First-principles data

According to PBE+D3, yellow-phase cesium lead triiodide has a volume of 44.6 Å³ per atom. Experiment gives CsPbI3 (Pnma) a volume of 44.39 Å³/atom (293 K, diffraction).
At the HSE level, InTe (Fm-3m) (remark: without LO-TO splitting) shows a highest zone-center phonon frequency of 79 cm⁻¹.
At the LAK level, rocksalt tantalum carbide (#225) shows a formation energy of -0.61 eV per atom. When TaC (Fm-3m) is measured, the formation enthalpy is -143.1 kJ/mol (cubic, 298 K).
According to B3LYP, Mn3B4 (#71) has a net magnetic moment of 1.13 μB per atom.